crystal; space group; case; measured; method; remark; highest zone-center phonon frequency [cm⁻¹]
BaSi₂; #191; uniaxial strain ε = +0.5% along [112̄0]; BaSi2 (orthorhombic, Pnma): highest zone-centre phonon = 486 cm⁻¹ (film, Raman microscopy); BEEF-vdW; without LO-TO splitting; 415
GaB₂As₂Sb; #156; -; -; r2SCAN; without LO-TO splitting; 658
Ag₃BiSe₄; #215; -; -; PBEsol; without LO-TO splitting; 174
CdSnS₂; #12; constrained to the PbSnS₂ lattice; -; r2SCAN; without LO-TO splitting; 221
Li₂Ag₂TiSe₄; #21; -; -; r2SCAN; without LO-TO splitting; 335
LuAgSeTe; #166; -; -; PET-OMat-S (machine-learned potential); without LO-TO splitting; 176
Ni₂GeO₄; #227; 12 GPa; -; r2SCAN; without LO-TO splitting; 793
Ta2ZnAl; Amm2; -; -; PET-MAD-S 1.6 (machine-learned potential); without LO-TO splitting; 392